Computed values

When a Pb atom occupying a Sr lattice site in orthorhombic potassium strontium vanadate (Pnma) (1 out of 4) is calculated with DFT-PBE, the substitution energy is 4.22 eV.
We ran vdW-DF-C09 on a neutral O vacancy (site 3 of 8) in SiO2 (P1) (24-atom cell) and found that its calculated widest gap near the Fermi level is 5.051 eV and its calculated gap between filled and empty levels is 5.051 eV. In the lab, undoped SiO2 (phase not stated) shows a band gap of 9.0 eV (indirect).
We ran PBE+D3(BJ) on a sheet of Janus PtSSe (P3m1) (1 layer) (remark: doubtful) and found that its ionization energy is 5.60 eV.
We ran BLYP on a neutral vacancy on the Zr sublattice (4-fold site) in tetragonal ordered Hf$_{0.25}$Zr$_{0.5}$Ti$_{0.25}$O$_{2}$ (I$\bar{4}$) (24-atom host supercell) and found that its calculated widest gap near the Fermi level is 2.674 eV and its calculated gap between filled and empty levels is 0.149 eV.
We ran DFT (LDA) on the (110) surface of tetragonal tin monophosphide (d$_{slab}$ = 5.4 Å) (remark: doubtful) and found that its density of states within about 0.2 eV of the Fermi level is 0.415 states/eV per atom.
We ran DFT-PBEsol on the (010) surface of orthorhombic ordered Ta$_{0.5}$Nb$_{0.5}$As$_{0.5}$P$_{0.5}$ (Imm2) (d$_{slab}$ = 6.8 Å) and found that its work function is 4.71 eV.
When a neutral N vacancy (next to 3 Si) in Ge3Si3N8 (R3) (28-atom cell, from the pure elements) is calculated with DFT-PBE, the defect formation energy is 4.90 eV.
We ran DFT-r2SCAN on the (100) surface of tetragonal bismuth oxyselenide (I4/mmm) (d$_{slab}$ = 7.7 Å) and found that its electron affinity is 3.27 eV.
When the (100) surface of orthorhombic ordered Sn$_{0.5}$Ge$_{0.5}$O$_{2}$ (Cmmm) (d$_{slab}$ = 9.7 Å) is calculated with DFT-PBEsol, the electron affinity is 7.12 eV.
We ran DFT-PBEsol on a N atom occupying an O lattice site (3-fold site) in orthorhombic SrCu$_{2}$O$_{3}$ (strontium copper oxide) (Cmmm) (8.33% N substitution) and found that its lattice constant a is 3.902 Å, its lattice constant b is 11.45 Å, its lattice constant c is 3.523 Å, its mean distance from the doped site to its 3 nearest neighbours is 1.880 Å and its change in volume per atom is 0.273 %.
We ran PET-OMat-S (machine-learned potential) on the (11-20) surface of LiFeSSe (P3m1) (3.5 Å film) and found that its surface energy is 0.06 J/m2.
We ran DFT-PBE on Rb2Mg2Br3I3 (P-6m2) and found that its calculated band gap is 3.38 eV.
We ran LDA (VWN) on the (110) surface of rock-salt scandium nitride (Fm$\bar{3}$m) (d$_{slab}$ = 15.8 Å) (remark: doubtful) and found that its density of states within about 0.2 eV of the Fermi level is 0.039 states/eV per atom.
We ran DFT (LDA) on tetragonal magnesium sulfide (P4$_{2}$/mnm) and found that its hole mass (harmonic mean over directions) is 4.324 m_e.
We ran PBE0@PBE on a neutral Se-on-S antisite in Pb4SeS3 (Pm-3m) (32-atom cell) and found that its calculated widest gap near the Fermi level is 1.118 eV and its calculated gap between filled and empty levels is 1.118 eV.
When the (010) surface of GeSn2N4 (P21/m) (5.0 Å film) is calculated with vdW-DF-cx (remark: doubtful: it includes the strain energy of another functional's geometry), the surface energy is 1.73 J/m2.
When the (11$\bar{2}$0) surface of rhombohedral ordered Sn$_{0.5}$Ge$_{0.5}$S$_{0.5}$Se$_{0.5}$ (R3m) (d$_{slab}$ = 8.0 Å) is calculated with DFT (LDA) (remark: doubtful: it includes the strain energy of another functional's geometry), the surface energy is 0.42 J/m2.
We ran DFT-PBEsol on monoclinic H2 Li2 O5 S1 (P2$_{1}$) and found that its density is 2.077 g/cm³, its mean distance to the nearest neighbour is 1.425 Å, its lattice constant a is 5.474 Å, its lattice constant b is 4.782 Å, its lattice constant c is 8.161 Å and its β of the conventional cell is 106.7 °. In the lab, it shows a density of 2.06 g/cm³ (monoclinic, single crystal, 298 K) and a = 5.448, b = 4.834, c = 8.141 Å (single crystal, 90 K, single-crystal X-ray diffraction, on the paper's own axes).
We ran r²SCAN+D3(BJ) on cubic ordered AlSb$_{0.25}$As$_{0.75}$ (P$\bar{4}$3m) and found that its mean electron mass is 0.21 m_e.
When the (11$\bar{2}$0) surface of rhombohedral ordered Ga$_{0.2}$Al$_{0.8}$Sb (R3m) (d$_{slab}$ = 6.5 Å) is calculated with BLYP+D3, the electron affinity is 4.18 eV.
When monoclinic zinc metagermanate (Cm) is calculated with DFT-PBEsol, the mean distance from Zn to its 4 nearest neighbours is 1.983 Å.
When neutral antisite Se on the S sublattice in rhombohedral ordered CdS$_{0.5}$Se$_{0.5}$ (R$\bar{3}$m) (28-atom host supercell) is calculated with DFT-PBE, the mean outward shift of the defect site's first shell of neighbours is 0.065 Å and the largest shift of a host atom is 0.068 Å.
When the (010) surface of monoclinic ordered PtGe$_{0.5}$Si$_{0.5}$ (P2$_{1}$/m) (d$_{slab}$ = 3.7 Å) is calculated with DFT-PBE, the density of states within about 0.2 eV of the Fermi level is 0.633 states/eV per atom.
When monoclinic C1 Mn1 Na3 O7 P1 (P2$_{1}$/m) is calculated with DFT-r2SCAN, the largest spin moment on one atom is 4.560 μB.